formula  space group  system  method  remark  result  observed
rhombohedral Sr2AgP  R-3m  -  TPSSh  -  calculated minimum direct band gap 1.127 eV  -
orthorhombic IrAl5  Pmmm  biaxially strained by +2.4% in the (010) plane  rev-vdW-DF2  -  calculated bandgap 0.00 eV  -
Mg2CdZnSe4  Cm  +1.6% biaxial strain in the (001) plane  HSE  -  calculated bandgap 2.53 eV  -
monoclinic CaFeOTe  P2_1/m  at the lattice parameters of CaFeOSe  GGA-PBEsol  doubtful: differences from other cells or methods may come from unequal k-meshes, smearings or other settings  maximum local spin moment 2.823 Bohr magnetons  -
rhombohedral ZrAs  R3m  -  GGA-PBEsol  -  density ρ 6.946 g/cm³; mean NN distance 2.677 Å; a 3.740 Å; lattice parameter c 19.68 Å; shortest Zr–X distance (X any atom) 2.644 Å  -
cubic MgHf3O4  Pm-3m  -  MACE-MPA-0 (machine-learned potential)  -  cell volume per atom 11.2 A^3/atom  -
NaSrAlF6  P312  -  RPA@r2SCAN  -  ΔE_f -3.79 eV/atom  -
rhombohedral PbSnSSe  R3m  biaxially strained by +0.8% in the (0001) plane  HSE  -  calculated minimum direct band gap 0.262 eV; strain energy E_s 0.640 meV atom⁻¹; average in-plane stress (tensile positive) 0.542 GPa  -
CdTe  -  -0.8% [110] uniaxial strain  bond-order (force field)  without LO-TO splitting  top zone-centre optical mode 185 cm-1  unstrained CdTe (F-43m): highest zone-centre phonon = 141 cm⁻¹ (Raman scattering)
orthorhombic Mo5Al  Cmmm  -  PET-OMat-S (machine-learned potential)  -  ΔE_f -0.02 eV/atom  -
orthorhombic Mg2Cd2HgSe5  Imm2  -  vdW-DF3-opt2  -  cell volume per atom 28.1 A^3/atom  -
monoclinic Fe5Ga  C2/m  [010] axis strained by +2.4%, remaining dimensions unchanged  r²SCAN  -  wavenumber of the lowest-lying optical phonon at the Brillouin zone centre (negative if imaginary) 119.0 cm-1  -
HfTiGe2O8  I-4  at 2 GPa  vdW-DF3-opt1  -  calculated minimum direct band gap 2.691 eV  -
rhombohedral H3SBr  R3m  -  r2SCAN+D3(BJ)  doubtful: it relaxed to a cell whose proportions differ from the given one's by over 8%  calculated minimum direct band gap 4.856 eV  -
hexagonal Mg3Y3PdSi2  P-62m  -  GAM  -  ΔE_f -0.43 eV/atom  -
Sr2CuZn  R3m  -  r²SCAN  -  wavenumber of the lowest-lying optical phonon at the Brillouin zone centre (negative if imaginary) 63.72 cm-1  -
In3Al2P3Sb2  R3m  +1.5% shear strain between [11-20] and [0001]  HSE12+SOC  -  calculated bandgap 0.21 eV  -
AlIn3N4  P-43m  -  r²SCAN  -  bulk modulus 156 GPa  -
CdMg2Te3  Cc  -  PET-OMat-S (machine-learned potential)  -  ΔE_f -0.74 eV/atom  -
tetragonal LiKSSe4  I-4  -  HSE  -  calculated bandgap 1.81 eV  -
β-TiBr3  P63/mcm  at 3 GPa  rVV10  doubtful: the k-mesh, or the interpolation on it, may be too coarse  electronic density of states near the Fermi level (within about 0.2 eV) 0.794 states/eV per atom; spin polarization near the Fermi level 36.97 %; maximum local spin moment 0.106 Bohr magnetons  -
cubic RhSi2  Fm-3m  -  GGA-PBEsol  -  ΔE_f -0.56 eV/atom  -
ZnHfO3  R3c  -  r2SCAN+D3(BJ)  -  electron band mass 0.41 m₀  -
trigonal Sb5AsP6  P31m  -  HSE06+D3(BJ)  -  calculated bandgap 0.00 eV  -
orthorhombic CdB2O4  Cccm  +1.6% [100] uniaxial strain  HSE  -  calculated minimum direct band gap 4.949 eV  -
trigonal BeZnS2  P3m1  -  GGA-PBEsol  -  directionally averaged hole effective mass (harmonic mean) 0.548 m₀; Voigt–Reuss–Hill shear modulus 44.55 GPa; Hill Young's modulus E_H 114.0 GPa; elastic constant C11 142.8 GPa; elastic constant C12 57.55 GPa  -
monoclinic YScC  P2/m  -  GGA-PBEsol  -  cell volume per atom 19.8 A^3/atom  -
orthorhombic Hf3ZrC2N2  Pmm2  -  optB88-vdW  -  cell volume per atom 12.3 A^3/atom  -
Ca2LaNbO6  R-3  -  mBEEF  -  electron band mass 1.18 m₀  -
C49 HfSi2  -  biaxially strained by +1.5% in the (010) plane  HSE  -  cell volume per atom 16.5 A^3/atom  unstrained HfSi2 (Cmcm): volume = 16.23 Å³/atom (diffraction)
rhombohedral Al2PSb  R3m  -  r²SCAN  -  cell volume per atom 24.8 A^3/atom  -
VFe4AlSi2  R-3m  -2.25% biaxial strain in the (10-10) plane  HSE  without LO-TO splitting  top zone-centre optical mode 436 cm-1  -